Simulation summary

Experiment gives TeOF2 (P21) a volume of 15.07 Å³/atom (diffraction).
Task: estimate the rVV10 result for orthorhombic TeOF₂ in Pca2₁.
Answer: V/N 16.2 Å³/atom

Q: What does LDA+U give for tetragonal TiGeO₄ in I4̄m2?
A: The V/N is 11.1 Å³/atom.

Q: What does PET-MAD-S 1.6 (machine-learned potential) give for Sr3Sc2O5S in P4/mmm (+1.5% biaxial strain in the (001) plane)?
A: The V/N is 16.4 Å³/atom.

Task: estimate the PET-OMat-S (machine-learned potential) result for tetragonal Ru₆NbTa₃La₂ in I4mm.
Answer: V/N 18.2 Å³/atom

Q: What does HSEsol give for rhombohedral NiBa₃O₄ in R3̄c (under uniaxial strain of +2.4% in the [112̄0] direction)?
A: The V/N is 17.9 Å³/atom.

Task: estimate the DFT-HSE06 result for rhombohedral Cd₃Mg₂S₃Se₂ in R3m (-3% (0001) biaxial strain).
Answer: V/N 24.8 Å³/atom

Task: estimate the MACE-MPA-0 (machine-learned potential) result for rhombohedral Sc₂CO in R3̄m.
Answer: V/N 13.6 Å³/atom

Task: estimate the DFT-PBEsol result for hexagonal SrCsCO₃F in P6̄m2.
Answer: V/N 17.2 Å³/atom